Calculated properties

## Ti2NbSi2 in P4/mbm, No. 127
DFT-r2SCAN results
lattice parameter a: 6.702 angstrom
unit-cell edge length c: 3.416 angstrom
D_calc: 5.299 g/cc
mean distance to the closest neighbouring atom: 2.506 angstrom
average distance between Nb and its 4 nearest neighbours: 2.646 angstrom

## Gd3GaC in Pm-3m, No. 221
DFT-PBEsol results
lattice parameter a: 4.842 angstrom
D_calc: 8.097 g/cc
mean distance to the closest neighbouring atom: 2.621 angstrom

## NbRu3RhAl3 in Amm2
DFT-r2SCAN results
lattice parameter a: 4.295 angstrom
lattice parameter b: 8.536 angstrom
unit-cell edge length c: 6.068 angstrom
D_calc: 8.658 g/cc
mean distance to the closest neighbouring atom: 2.602 angstrom

## rhombohedral Bi2Te3 in R-3m, at 6 GPa
r²SCAN+D3(BJ) results
lattice parameter a: 4.248 angstrom
unit-cell edge length c: 29.54 angstrom
D_calc: 8.642 g/cc
mean distance to the closest neighbouring atom: 3.032 angstrom
shortest Te nearest-neighbour distance: 3.001 angstrom
d_max from Te to its first coordination shell: 3.157 angstrom
lab value: Bi2Te3 (C33, R-3m) at ambient pressure: a = 4.37, c = 30.42 Å; Bi2Te3 (rhombohedral, R-3m) at ambient pressure: density = 7.7 g/cm³ (293 K)

## CsTaOBr2Cl2 in C2
DFT-r2SCAN results
remark: doubtful: two programs disagree under PBEsol
lattice parameter a: 12.94 angstrom

## Li2YO6I in R-3, No. 148, at 12 GPa
DFT-r2SCAN results
lattice parameter a: 4.982 angstrom
unit-cell edge length c: 14.78 angstrom
D_calc: 5.107 g/cc
mean distance to the closest neighbouring atom: 1.892 angstrom
shortest Li nearest-neighbour distance: 1.870 angstrom
d_max from Li to its first coordination shell: 1.870 angstrom

## LiCu2Ge in Fm-3m
DFT-r2SCAN results
lattice parameter a: 5.834 angstrom
D_calc: 6.912 g/cc
mean distance to the closest neighbouring atom: 2.526 angstrom
lab value: a = 5.892 Å (diffraction)

## KNa2CuO2 in I4mm, No. 107
DFT-PBEsol results
lattice parameter a: 4.379 angstrom
unit-cell edge length c: 10.54 angstrom
D_calc: 2.968 g/cc
mean distance to the closest neighbouring atom: 2.111 angstrom

## Ta2NbWRu2 in Cmmm, No. 65, +1.5% uniaxial strain along [001]
DFT-r2SCAN results
lattice parameter a: 4.438 angstrom
lattice parameter b: 13.50 angstrom
unit-cell edge length c: 3.235 angstrom
D_calc: 14.41 g/cc
mean distance to the closest neighbouring atom: 2.745 angstrom
shortest Ru nearest-neighbour distance: 2.744 angstrom

## Ba2ZrNbO6 in Fm-3m, No. 225, at 2 GPa
DFT-r2SCAN results
lattice parameter a: 8.272 angstrom
D_calc: 6.510 g/cc
mean distance to the closest neighbouring atom: 2.216 angstrom
shortest Zr nearest-neighbour distance: 2.108 angstrom
d_max from Zr to its first coordination shell: 2.108 angstrom
(V − V0)/V0: -1.115 %

## Y2S2Se in Immm
DFT-r2SCAN results
lattice parameter a: 4.034 angstrom
lattice parameter b: 5.380 angstrom
unit-cell edge length c: 12.73 angstrom
D_calc: 3.857 g/cc
mean distance to the closest neighbouring atom: 2.753 angstrom
shortest S nearest-neighbour distance: 2.724 angstrom

## Nb4C2SeSTe2 in Cm, No. 8, +0.5% biaxial strain in the (100) plane
r²SCAN+D3(BJ) results
lattice parameter a: 19.36 angstrom
lattice parameter b: 3.366 angstrom
unit-cell edge length c: 5.822 angstrom
D_calc: 6.990 g/cc
mean distance to the closest neighbouring atom: 2.421 angstrom
shortest Se nearest-neighbour distance: 2.612 angstrom

## Ti2MoAl in Fm-3m, No. 225
DFT-r2SCAN results
lattice parameter a: 6.340 angstrom
D_calc: 5.701 g/cc
mean distance to the closest neighbouring atom: 2.745 angstrom

## Cs2SiS3 in C2/m, No. 12
DFT-r2SCAN results
lattice parameter a: 13.80 angstrom
lattice parameter b: 7.210 angstrom
unit-cell edge length c: 10.00 angstrom
D_calc: 3.199 g/cc
mean distance to the closest neighbouring atom: 2.572 angstrom
cell angle beta (conventional cell): 125.5 deg

## NaICl2 in C2/c, No. 15, +1% biaxial strain in the (001) plane
DFT-HSE06 results
lattice parameter a: 15.28 angstrom
lattice parameter b: 4.352 angstrom
unit-cell edge length c: 8.140 angstrom
D_calc: 2.821 g/cc
mean distance to the closest neighbouring atom: 2.618 angstrom
shortest Na nearest-neighbour distance: 2.794 angstrom

## In2Al2P3Sb in R3m, No. 160, +1% biaxial strain in the (11-20) plane
DFT-HSE06 results
lattice parameter a: 4.168 angstrom
unit-cell edge length c: 40.98 angstrom
D_calc: 4.058 g/cc
mean distance to the closest neighbouring atom: 2.474 angstrom
shortest P nearest-neighbour distance: 2.374 angstrom
d_max from P to its first coordination shell: 2.566 angstrom